crystal & space group & case & theory & remark & calculated E$_{g}$ [eV] & observed \\
\hline
WY$_{6}$O$_{12}$ & R$\bar{3}$ & at 4 GPa & DFT (LDA) & - & 2.98 & - \\
B3 AlAs & - & -2% biaxial strain in the (001) plane & HSE06@PBE & - & 1.92 & unstrained AlAs (F-43m): band gap 2.17 eV (indirect, approximate) \\
CuRbCs$_{4}$Sb$_{2}$ & R$\bar{3}$m & +1% uniaxial strain along [1-100] & hybrid DFT (HSE06) & - & 1.16 & - \\
Cs4IrS4 & C2/m & +3% uniaxial strain along [100] & hybrid DFT (HSE06) & not the ground state & 0.87 & - \\
Ga$_{2}$AlAg$_{3}$S$_{6}$ & P31c & - & DFT (LDA) & - & 0.97 & - \\
HgCdSSe & P3m1 & -1.6% biaxial strain in the (0001) plane & PBEsol+D3(BJ) & - & 0.00 & - \\
CuAlBr4 & I-4 & - & r2SCAN-L & - & 2.67 & CuAlBr4 (P-42c): optical gap 4.39 eV (powder, diffuse reflectance onset) \\
Pb2ZrSnO6 & Pmm2 & +2% biaxial strain in the (001) plane, other dimensions held & hybrid DFT (HSE06) & - & 3.79 & - \\
C9H5N & P-1 & at 1.5 GPa & r2SCAN+D3(BJ) & - & 3.00 & - \\
InCdGaF6 & P312 & - & SCAN+rVV10 & - & 2.83 & - \\
InCa$_{2}$ & Cmcm & - & r2SCAN+D3(BJ) & - & 0.00 & - \\
Bi$_{4}$Ge$_{3}$O$_{12}$ & I4/mmm & - & HSE06+D3(BJ) & - & 2.53 & Bi4Ge3O12 (eulytite, I-43d): band gap 4.1 eV (298 K, approximate) \\
Ga$_{5}$Co$_{4}$Rh & P4/mmm & -1% uniaxial strain along [001] & BEEF-vdW & - & 0.00 & - \\
Pu & Fddd & +2.4% biaxial strain in the (010) plane & HISS & doubtful: it relaxed to a cell whose proportions differ from the given one's by over 8% & 0.00 & unstrained Pu (γ, orthorhombic, Fddd): band gap 0 eV (metallic, no gap) \\
BaSiSe$_{3}$ & C2/m & - & DD-RSH-CAM & - & 3.65 & - \\
Sn3ZnO4 & Amm2 & - & GW (G₀W₀@r2SCAN) & - & 1.54 & - \\
FeLuGe$_{2}$ & Cmcm & - & hybrid DFT (HSE06) & - & 0.00 & - \\
Co$_{3}$MnHf$_{2}$ & R$\bar{3}$m & -1.5% biaxial strain in the (0001) plane, other dimensions held & PBEsol+DMFT & - & 0.00 & - \\
Ag$_{2}$TlRbTe$_{2}$ & P$\bar{3}$m1 & P-3m1 order with 25% unlike pairs & HSE12 & - & 1.39 & - \\
Mn$_{2}$La & Fd$\bar{3}$m & - & vdW-DF & not the ground state & 0.00 & - \\
KCaSbBr2Cl4 & C2 & - & hybrid DFT (HSE06) & - & 4.17 & - \\
TaNi4Al5 & P4/mmm & +1.5% biaxial strain in the (001) plane & hybrid DFT (HSE06) & - & 0.00 & - \\
Fe2MnNi & Fm-3m & on the lattice of Fe2MnPt & hybrid DFT (HSE06) & - & 0.00 & - \\
Ta4MoRuC2N4 & Cm & - & hybrid DFT (HSE06) & - & 0.00 & - \\